1. ZnCdPbO3 (P4mm): rev-vdW-DF2 mean density of states in a window of roughly ±0.4 eV centred on E<sub>F</sub> 0.073 states/eV per atom
2. orthorhombic Sb<sub>4</sub>Se<sub>3</sub>Te<sub>3</sub> (Pmn2<sub>1</sub>), -0.5% isotropic strain within the (010) plane: PET-MAD-S 1.6+D3(BJ) (machine-learned potential) cell volume per atom 30.4 Å3/atom
3. monoclinic GeSiS<sub>2</sub>Se<sub>2</sub> (C2), +1% [001] uniaxial strain: HSE06@PBE calculated lowest direct bandgap 2.695 eV
4. orthorhombic tungsten trioxide (Cmcm), -1% [100] uniaxial strain: PBEsol conduction-band effective mass 0.38 m_0 [experimental value: unstrained WO3 (P21/c): electron mass = 0.9 m_e (298 K, approximate value)]
5. trigonal InGa<sub>2</sub>SbAs<sub>2</sub> (P3m1): PET-OMAD-S (machine-learned potential) VRH shear modulus G 27.99 GPa, isotropic Young's modulus in the Voigt–Reuss–Hill (VRH) scheme 71.60 GPa, elastic stiffness c11 95.88 GPa, elastic stiffness c12 34.87 GPa, elastic stiffness c13 29.57 GPa, elastic stiffness c33 106.2 GPa
6. tetragonal BAlP<sub>2</sub> (P-4m2): PBE+rVV10L calculated lowest direct bandgap 0.667 eV
7. Cd<sub>2</sub>SeS, freestanding sheet: LDA average nearest-neighbour interatomic distance 2.634 angstrom, thickness excluding van der Waals radii 3.452 angstrom, length of lattice vector a 5.259 angstrom, b 5.301 angstrom, average distance from the Cd site to its 5 nearest neighbors 2.680 angstrom
8. orthorhombic Hf<sub>2</sub>TiN<sub>3</sub> (Immm), +1.6% isotropic strain within the (001) plane: PET-OMat-S (machine-learned potential) elastic strain energy 8.091 meV atom⁻¹, average in-plane normal stress (+ tensile, − compressive) 7.189 GPa
9. monoclinic PtPd<sub>2</sub>NiSi<sub>4</sub> (Pm): MACE-MPA-0 (machine-learned potential) VRH shear modulus G 65.88 GPa, isotropic Young's modulus in the Voigt–Reuss–Hill (VRH) scheme 173.5 GPa, Poisson's ratio from the Hill-averaged bulk and shear moduli 0.317, aggregate compressional wave velocity V<sub>P</sub> 5.400 km s⁻¹, polycrystalline transverse sound velocity 2.796 km s⁻¹, θ<sub>D</sub>^el 384.2 K
10. Ga<sub>2</sub>SeS, freestanding sheet: PBEsol (remark: doubtful) electron affinity (EA) 3.83 eV
11. TiSiC2 (P63mc): PBEsol cell volume per atom 11.5 Å3/atom
12. Mn3Fe5 (Cmm2), +4.5% shear strain between [100] and [001]: PBEsol mean density of states in a window of roughly ±0.2 eV centred on E<sub>F</sub> 1.204 states/eV per atom, near-E<sub>F</sub> spin polarization 45.02 %, largest atomic spin magnetic moment 2.291 Bohr magnetons, elastic strain energy 10.11 meV atom⁻¹, τ<sub>shear</sub> 6.696 GPa
13. monoclinic ScCu<sub>2</sub>InO<sub>4</sub> (C2/m), -1.5% [001] uniaxial strain: PBEsol cell volume per atom 13.1 Å3/atom
14. tetragonal Ba2RuSnO6 (P4/mmm): MACE-MPA-0 (machine-learned potential) (remark: without LO-TO splitting) highest-frequency Γ mode without LO–TO splitting 615 1/cm
15. W2MoReS8 (P3m1): optB88-vdW mean density of states in a window of roughly ±0.4 eV centred on E<sub>F</sub> 0.250 states/eV per atom
16. trigonal Mo<sub>3</sub>SnS<sub>5</sub>Se<sub>3</sub> (P3m1): PBE+D3(BJ) cell volume per atom 19.2 Å3/atom
17. MnAu2 (I4/mmm), +3% biaxial strain in the (001) plane: PBEsol net magnetic moment μ 1.33 Bohr magnetons per atom [experimental value: unstrained MnAu2 (I4/mmm): saturation moment per atom = 1.16 μB (in a saturating field, field-induced ferromagnetic state, above 20 kOe)]
18. tetragonal BaZnPF (P4/nmm): PBE calculated density 5.067 g/cc, average nearest-neighbour interatomic distance 2.578 angstrom, length of lattice vector a 4.171 angstrom, c-axis lattice parameter 9.519 angstrom, average distance from the P site to its 4 nearest neighbors 2.521 angstrom [experimental value: a = 4.156 Å (powder)]
19. orthorhombic HfTi<sub>2</sub>SiO<sub>8</sub> (Pmmm), P = 7.5 GPa: r²SCAN conduction-band effective mass 1.06 m_0
20. hexagonal Pd<sub>3</sub>Co<sub>3</sub>GeSi<sub>2</sub> (P-6): AM05 mean density of states in a window of roughly ±0.2 eV centred on E<sub>F</sub> 0.968 states/eV per atom, near-E<sub>F</sub> spin polarization -47.77 %, largest atomic spin magnetic moment 0.597 Bohr magnetons
21. trigonal magnesium germanium nitride (P3m1), [0001] axis strained by +3%, remaining dimensions unchanged: PBEsol elastic strain energy 8.815 meV atom⁻¹, axial stress under uniaxial loading (tensile positive) 7.791 GPa
22. monoclinic TiRu<sub>2</sub>NiSi<sub>4</sub> (Pm): r²SCAN (remark: doubtful: the average over energy may be far from the value at the Fermi level itself, and can even change the other way) mean density of states in a window of roughly ±0.2 eV centred on E<sub>F</sub> 0.403 states/eV per atom
23. rhombohedral Zn<sub>7</sub>S<sub>4</sub>Se<sub>3</sub> (R3m), R3m ordering, 43% unlike pairs: PBE cell volume per atom 21.6 Å3/atom
24. hexagonal Sn<sub>3</sub>P<sub>4</sub> (P6<sub>3</sub>/m): PET-MAD-S 1.6 (machine-learned potential) incompressibility 48 GPa
25. wurtzite GaP (P63mc), +1% biaxial strain in the (0001) plane: PBE lattice strain Δd/d<sub>0</sub> of the (0001) planes -0.336 %
26. SrCu3Mn4O12 (Im-3): r²SCAN calculated E<sub>CBM</sub> − E<sub>VBM</sub> over the mesh k-points only (may exceed the true E<sub>g</sub>, taken as 0 if below 0.1 eV) 0.00 eV
27. Ta3W3Al2C4 (P-3m1): LAK mean density of states in a window of roughly ±0.4 eV centred on E<sub>F</sub> 0.449 states/eV per atom
28. cubic NbGe (Fm-3m): optB86b-vdW incompressibility 147 GPa
29. monoclinic InGaAlN<sub>3</sub> (Cm): PBE cell volume per atom 12.6 Å3/atom
30. rhombohedral InGaO<sub>3</sub> (R3c), +1.5% [0001] uniaxial strain: r²SCAN lowest q = 0 optical phonon frequency ν<sub>opt</sub> (minus sign if imaginary) 136.9 1/cm
31. tetragonal NaCoCrF<sub>6</sub> (P4<sub>2</sub>nm): PBE+U net magnetic moment μ 0.67 Bohr magnetons per atom
32. BiSb5Se2Te7, sheet: PBEsol calculated electronic band gap 0.55 eV